First-principles data

According to SevenNet-0 (machine-learned potential), BaGa2 (Fd-3m) has a volume of 26.3 Å³/atom.
At the r2SCAN level, ScB3As4 (P-4m2) shows a lowest optical phonon at the zone centre (negative if imaginary) of 69.49 cm⁻¹.
According to r2SCAN, Ru2Al3 (I4/mmm) has a lowest optical phonon at the zone centre (negative if imaginary) of 148.8 cm⁻¹.
At the HSE12 level, t-Se (at 4 GPa) shows a computed smallest direct gap of 1.273 eV. In the lab, Se (P3221) at ambient pressure shows a smallest direct gap of 1.95 eV (at an unstated temperature).
At the r2SCAN level, Ta2Nb2W4B3C (Cm) shows a mean distance from C to its 6 nearest neighbours of 2.162 Å and a mean distance from B to its 6 nearest neighbours of 2.202 Å.
At the PET-OMat-S (machine-learned potential) level, BaPtTeO6 (P312) shows a lowest optical phonon at the zone centre (negative if imaginary) of 86.68 cm⁻¹.
At the vdW-DF-cx level, Mn4S3Te (Cm) (remark: not the ground state) shows a volume of 23.6 Å³/atom.
At the r2SCAN+D3(BJ)-ATM level, MgHg2ZnSe4 (R3m) shows an energy of formation of -0.67 eV/atom.
According to PET-OMat-S (machine-learned potential), HfRh2Cu (P4/mmm) has a shear modulus (Hill average) of 71.48 GPa, a Young's modulus (Hill average) of 190.0 GPa, an elastic constant C11 of 242.7 GPa, an elastic constant C12 of 130.7 GPa, an elastic constant C13 of 171.9 GPa and an elastic constant C33 of 236.9 GPa.
At the r2SCAN+SOC level, WCu5 (Cmmm) shows a density of states within about 0.2 eV of the Fermi level of 0.633 states/eV per atom.
According to HSE06, Na4H2ClBr (P2/m) (at 6 GPa) (remark: without LO-TO splitting) has a top optical phonon of 836 cm-1.
According to r2SCAN+D3(BJ), HfZrTiS6 (Cm) (-2.4% uniaxial strain along [010]) (remark: without LO-TO splitting) has a top optical phonon of 360 cm-1.